Calculated properties

Tl3AgI5 (space group P-62c) | r2SCAN+rVV10 | smallest iodine–iodine separation d<sub>min</sub>: 2.90 Å | minimum Ag–I interatomic distance: 3.07 Å | minimum Tl–I interatomic distance: 3.35 Å
Sr<sub>2</sub>CuPdO<sub>5</sub> (strontium copper palladium oxide) (space group Cmc2<sub>1</sub>, no. 36) | r2SCAN+U | net magnetization: 0.00 μB per atom
Ti<sub>4</sub>C<sub>2</sub>AsTe (space group P-6m2, no. 187) | DFT-r2SCAN | L* value: 72 | CIELAB a*: 0.00 | b* value: 2 | C*: 2
Ti-V-Ni compound Ti<sub>2</sub>VNi (space group P4/mmm, no. 123) | DFT-r2SCAN | intensity reflection coefficient at 450 nm: 44 % | intensity reflection coefficient at 550 nm: 53 % | intensity reflection coefficient at 633 nm: 59 % | intensity reflection coefficient at 650 nm: 60 %
Sr<sub>4</sub>Al<sub>6</sub>MoO<sub>16</sub> (strontium aluminum molybdenum oxide) (space group I-4m2, no. 119) | DFT-HSE06 | calculated band gap: 5.09 eV
Y<sub>2</sub>CuGe (yttrium copper germanide) (space group Amm2, no. 38) | DFT-r2SCAN | Ge quadrupolar coupling constant C<sub>Q</sub> (absolute value): 19.1 MHz | highest nuclear quadrupole resonance frequency of germanium: 3.17 MHz
C<sub>9</sub>H<sub>3</sub>BrOS<sub>2</sub> (space group P-1, no. 2) | r2SCAN+rVV10 shifted to the HSE06 gap | static refractive index n(0): 2.04 | optical permittivity ε<sub>opt</sub>: 4.14 | refractive index n (λ = 589 nm): 2.17 | long-wavelength Δn: 0.356 | birefringence at 589 nm: 0.458 | reciprocal dispersive power: 8.1
Na<sub>2</sub>Ba<sub>3</sub>Cr<sub>4</sub>F<sub>20</sub> (sodium barium chromium fluoride) (space group P2<sub>1</sub>/c, no. 14) | r2SCAN+U | ΔH<sub>f</sub>: -3.47 eV per atom
C<sub>4</sub>H<sub>12</sub>CoO<sub>9</sub> (space group Cc, no. 9) | r2SCAN+U+rVV10 | effective density of states in the valence band at 300 K: 7.9e+20 cm⁻³ | energy separation to the next valence band of the same spin: 0.00 eV | energy spacing ΔE between the α- and β-spin valence-band tops: 0.27 eV
AcPdPtO<sub>6</sub> (actinium palladium platinum oxide) (space group P-31c, no. 163) | DFT-r2SCAN | electric field gradient V<sub>zz</sub> at Ac: -22.7 ×10²¹ V/m² | EFG asymmetry parameter η at the Ac site: 0.00 | electric field gradient V<sub>zz</sub> at O: -11.6 ×10²¹ V/m² | EFG asymmetry parameter η at the O site: 0.47 | O quadrupolar coupling constant C<sub>Q</sub> (absolute value): 7.20 MHz | highest nuclear quadrupole resonance frequency of oxygen: 2.08 MHz
MgRuAs (magnesium ruthenium arsenide) (space group Pnma, no. 62) | DFT-r2SCAN | volume per atom: 16.1 Å³ per atom
Y3Zn2Ga9 (space group Immm) | DFT-r2SCAN | intensity reflection coefficient at 450 nm: 61 % | intensity reflection coefficient at 550 nm: 63 % | intensity reflection coefficient at 633 nm: 63 % | intensity reflection coefficient at 650 nm: 63 %
Zr2RuZn (space group P4/mmm) | DFT-r2SCAN | σ<sub>abs</sub>/V for a small spherical nanoparticle in water at λ = 400–700 nm: 13 μm²/μm³ | σ<sub>abs</sub>/V for a small spherical nanoparticle in water at λ = 700–1350 nm: 3.8 μm²/μm³
Sc<sub>6</sub>SnP<sub>2</sub>Se<sub>3</sub> (space group C2/m, no. 12) | DFT-r2SCAN | L* value: 66 | CIELAB a*: 1 | b* value: 5 | C*: 5
KSeO<sub>3</sub>F (space group P-3m1, no. 164) | DFT-r2SCAN | minimum Se–O interatomic distance: 1.61 Å | minimum Se–F interatomic distance: 1.76 Å | minimum K–O interatomic distance: 2.70 Å
potassium dioxide (KO<sub>2</sub>) (space group Immm, no. 71) | DFT-r2SCAN | volume per atom: 16.8 Å³ per atom; vs measured: KO2 (I4/mmm): volume = 18.16 Å³/atom (diffraction)